First-principles data

Formula	Symmetry	Case	Theory	Remark	Result	experiment
tetragonal Al1 La1 O1	P4/nmm	-1% biaxial strain in the (001) plane	HSE06 hybrid DFT	-	density of states within about 0.2 eV of the Fermi energy 0.382 states/eV per atom	-
triclinic As3 Be2 Ge1 P1 Sn1	P1	-	N12	doubtful	me* 0.22 m_0	-
tetragonal Ag1 Sb2 U1	P4/nmm	-	GGA-PBEsol	-	transverse sound velocity vt of the polycrystalline aggregate 1.986 km/s; elastic Debye temperature θD 231.8 K	-
monoclinic Al1 Ca1 Cl5	C2/c	-	r2SCAN meta-GGA	-	enthalpy of formation -2.09 eV/atom	-
tetragonal Ca1 Cr2 In4	I4/mmm	-	DFT-LDA	not the ground state	magnetic moment per atom 0.94 Bohr magnetons per atom	-
tetragonal Ba1 Ir1 Pb1	P4/nmm	at 2 GPa	r2SCAN meta-GGA	-	density of states within about 0.2 eV of the Fermi energy 0.688 states/eV per atom	-
CrHf2NbN4	I-4m2	-	GGA-PBEsol	-	density of states within about 0.2 eV of the Fermi energy 0.418 states/eV per atom; spin polarization around the Fermi energy 22.27 %; maximum local spin moment 2.643 Bohr magnetons	-
monoclinic As1 Be2 P3 Si2	C2	-	GGA-PBEsol	-	cell volume per atom 17.1 Å3/atom	-
ScRh4In3	R-3m	-	HSE06 hybrid DFT	-	cell volume per atom 16.3 Å3/atom	-
orthorhombic Ba2 H1 O3 V1	Immm	-	GGA-PBEsol	doubtful: two programs disagree under PBEsol	maximum local spin moment 1.270 Bohr magnetons	-
monoclinic O4 Sr1	P2/m	-	r2SCAN+D3(BJ)	doubtful: two programs disagree under rev-vdW-DF2	c-axis lattice parameter 6.090 Å	-
Cr2S3Se	P3m1	-	MN15	-	theoretical minimum direct band gap 2.167 eV	-
Ta4NbW5	P4/mmm	-	GGA-PBEsol	-	cell volume per atom 16.5 Å3/atom	-
LaAsO4	I41/a	-	r2SCAN meta-GGA	-	enthalpy of formation -2.65 eV/atom	LaAsO4 (P21/c): formation enthalpy = -1556.9 kJ/mol (298 K)
orthorhombic ordered CdSe0.5S0.5	Pmc21	-	HSE06 hybrid DFT	-	calculated density 5.117 g/cm3; ⟨dNN⟩ 2.580 Å; a 4.258 Å; cell length b 7.380 Å; c-axis lattice parameter 6.935 Å; average nearest-neighbor distance at the 4-coordinate Cd site 2.607 Å	-
MgAg2SiTe4	I-42m	-1% uniaxial strain along [110]	HSE06 hybrid DFT	-	strain averaged over the two transverse directions 0.348 %	-
tetragonal C2 Cr2 N3 Ti3	I4mm	at 12 GPa	PBEsol+SOC	-	theoretical VBM–CBM gap 0.00 eV	-
rhombohedral Mn1 Te2	R-3m	-	r2SCAN meta-GGA	-	density of states within about 0.2 eV of the Fermi energy 0.424 states/eV per atom; spin polarization around the Fermi energy 64.26 %; maximum local spin moment 3.663 Bohr magnetons	Mn1 Te2 (cubic, Pa-3): ordered moment = 5 μB (for Mn, 4.2 K)
trigonal Cl6 Fe1 K1 Y1	P312	-	GGA-PBEsol	-	calculated density 2.568 g/cm3; ⟨dNN⟩ 2.546 Å; a 6.538 Å; c-axis lattice parameter 6.927 Å; average nearest-neighbor distance at the 6-coordinate Fe site 2.452 Å	-
tetragonal Ho1 Se1	I4/mmm	-	GGA-PBEsol	-	maximum local spin moment 3.405 Bohr magnetons	-
orthorhombic Cu1 Ge1	Immm	-	DFT-LDA	-	density of states within about 0.2 eV of the Fermi energy 0.322 states/eV per atom; ⟨vF⟩ 8.173 10⁵ m/s	-
tetragonal Cu1 O2	I41/amd	-	DFT-LDA	-	enthalpy of formation -0.23 eV/atom	-
TiMnSe4	C2/m	-	DFT-LDA	-	magnetic moment per atom 0.46 Bohr magnetons per atom	-
cubic Bi1 Fe1 O6 Pb2	Fm-3m	-	LAK	-	maximum local spin moment 4.120 Bohr magnetons	-
rhombohedral In6 O12 W1	R-3	+0.75% biaxial strain in the (11-20) plane	HSE06 hybrid DFT	-	cell volume per atom 12.4 Å3/atom	unstrained In6 O12 W1 (R-3): volume = 12.19 Å³/atom (diffraction)
rhombohedral Ca1 O8 Pd4	R-3m	+1.5% biaxial strain in the (0001) plane	GGA-PBEsol	doubtful: the average over energy may be far from the value at the Fermi level itself, and can even change the other way	density of states within about 0.4 eV of the Fermi energy 0.743 states/eV per atom	-
rhombohedral Ba1 Ca1 Cl6 In2	R3	-	r2SCAN meta-GGA	-	direction-averaged hole mass mh (harmonic mean) 4.047 m_0	-
rhombohedral Ge2 N8 Si1 Sn3	R3m	+1% uniaxial strain along [1-100]	DSH	-	theoretical minimum direct band gap 2.182 eV	-
hcp Mg	P63/mmc	-	GGA-PBEsol	doubtful	density of states within about 0.2 eV of the Fermi energy 0.376 states/eV per atom	-
tetragonal As1 Cu1 N2	I-42d	-	PET-OMAD-S (machine-learned potential)	-	shear modulus (VRH average) 63.45 GPa; E_VRH 168.3 GPa; C11 215.6 GPa; C12 149.7 GPa; C13 127.7 GPa; C33 213.1 GPa	-
rhombohedral Cd1 O3 Sn1	R-3	on the lattice of MgSnO3	GGA-PBEsol	-	theoretical minimum direct band gap 1.788 eV	unstrained Cd1 O3 Sn1 (ilmenite, R-3): band gap = 3.07 eV
orthorhombic Sc4 Se3 Si1	Cmmm	-	HSE06 hybrid DFT	-	density of states within about 0.2 eV of the Fermi energy 0.309 states/eV per atom; shear modulus (VRH average) 54.79 GPa; E_VRH 135.2 GPa; νH 0.234; vL (polycrystal) 5.894 km/s; transverse sound velocity vt of the polycrystalline aggregate 3.473 km/s	-